DFT results

PBEsol+DMFT run on VFe2Si (F-43m) finished: highest long-lived on-site d-electron moment in the paramagnetic (PM) phase = 1.980 Bohr magnetons, largest instantaneous d-shell moment m_inst = 2.355 Bohr magnetons
BLYP run on delafossite CuAlO2 (R-3m) finished: formation enthalpy = -2.23 eV/atom
GGA-PBEsol run on Sc3CuPt (P2/m), superlattice period 1 + 1 finished: θD^el = 295.3 K
vdW-DF2 run on ordered Na0.5Li0.5ScS2 (P3m1), superlattice period 1 + 1 finished: hole effective mass mh* harmonically averaged over directions = 0.547 mₑ, median of the energy distribution of optical transitions = 4.692 eV
vdW-DF-C09 run on ordered PbHf0.5Zr0.5O3 (Amm2), superlattice period 1 + 1 finished: average electron effective mass = 0.33 mₑ
GGA-PBEsol run on PdCuSe4 (P2/m) finished: compression modulus = 48 GPa
PET-OMat-S (machine-learned potential) run on ordered Hf0.5Zr0.5B2 (P6/mmm), superlattice period 2 + 2 finished: stiffness matrix element C44 = 253.3 GPa, VRH Poisson's ratio = 0.127, longitudinal sound speed in the polycrystalline material = 7.960 km/s, polycrystalline transverse sound velocity = 5.201 km/s, θD^el = 784.5 K
r²SCAN run on K2AgF5 (P4/mmm) finished: V/N = 17.8 Å³ per atom
GGA-PBEsol run on Ag2SnAsSe2S2 (P1), superlattice period 1 + 1 finished: formation enthalpy = -0.18 eV/atom
rev-vdW-DF2 run on ordered Ba0.5Sr0.5At2 (P-3m1), superlattice period 2 + 2 finished: V/N = 51.0 Å³ per atom
HSE run on D022 TiAl3 (I4/mmm) (remark: doubtful: it includes the strain energy of another functional's geometry) finished: formation enthalpy = -0.44 eV/atom [experiment: formation enthalpy -35 kcal/mol (298 K)]
r²SCAN run on AlGaTeSSe (Cc), superlattice period 1 + 1 finished: formation enthalpy = -0.78 eV/atom
AFQMC run on CdCN2 (R-3m) finished: cohesive energy per atom = 4.518 eV/atom
mBEEF run on TiTcPdAl (F-43m) (remark: doubtful: the average over energy may be far from the value at the Fermi level itself, and can even change the other way) finished: electronic density of states near the Fermi level (within about 0.4 eV) = 0.199 states/eV per atom
HSE run on Sc4Hf2TlIn (P4/mmm), 3 + 3 superlattice finished: V/N = 23.1 Å³ per atom
OFR2 run on TiNb2Mo3 (Cmmm) finished: electronic density of states near the Fermi level (within about 0.4 eV) = 1.077 states/eV per atom
MGGAC run on Yb2PdPtSb2 (P-4m2), 1 + 1 superlattice finished: electronic density of states near the Fermi level (within about 0.4 eV) = 0.663 states/eV per atom
GGA-PBEsol run on beta′-NbRu finished: V/N = 15.4 Å³ per atom [experiment: volume 15.88 Å³/atom (diffraction)]
HISS run on VSe2H, atomically thin sheet finished: E_vac − E_VBM = 6.45 eV
PET-OMat-S (machine-learned potential) run on Ni6SnSb (P-6m2), 1 + 1 superlattice finished: V/N = 12.9 Å³ per atom
r²SCAN run on ordered Ta0.5Nb0.5N (Pmma), superlattice period 1 + 1 finished: V/N = 10.6 Å³ per atom
GGA-PBEsol run on ordered ZnTe0.5Se0.5 (I-42d) finished: average electron effective mass = 0.09 mₑ
r²SCAN run on Y2Co3RuGe4 (P-4m2) finished: electronic density of states near the Fermi level (within about 0.4 eV) = 0.531 states/eV per atom, degree of spin polarisation around EF = 10.57 %, highest spin magnetic moment among all atomic sites = 0.712 Bohr magnetons
HSE run on CdHgMg4S2Te3Se (Cm), superlattice period 1 + 1 finished: theoretical density = 4.437 g/cm³, average distance from each atom to its closest neighbor = 2.590 Å, a-axis length = 22.61 Å, lattice parameter b = 4.362 Å, c-axis lattice parameter = 7.532 Å, β angle of the conventional unit cell = 109.4 °
GGA-PBEsol run on NiSiGe (P4/nmm), superlattice period 1 + 1 finished: V/N = 14.1 Å³ per atom
r²SCAN run on Cr2B3 (Cmcm) (remark: doubtful: it includes the strain energy of another functional's geometry) finished: formation enthalpy = -0.31 eV/atom
r²SCAN run on TaCo4Cu (F-43m) finished: calculated energy gap = 0.00 eV
MACE-MPA-0 (machine-learned potential) run on CoPd3 (I4/mmm) finished: formation enthalpy = 0.04 eV/atom
MGGAC run on Y2H2ClI3 (P3m1) finished: average electron effective mass = 1.40 mₑ
MGGAC run on NbZn2Tl (P4/mmm) finished: 589 nm reflectivity = 47.01 %, real part of the complex refractive index at 589 nm = 3.859, optical constant k at λ = 589 nm = 2.349, real part of the complex refractive index at 193 nm = 1.240, optical constant k at λ = 193 nm = 3.120
GGA-PBEsol run on Nb4P2BN (P-3m1), 1 + 1 superlattice finished: V/N = 13.4 Å³ per atom
DFT-LDA run on Ti4CrWAl2Ga2 (Pm), superlattice period 4 + 4 (remark: doubtful: differences from other cells or methods may come from unequal k-meshes, smearings or other settings) finished: highest spin magnetic moment among all atomic sites = 2.632 Bohr magnetons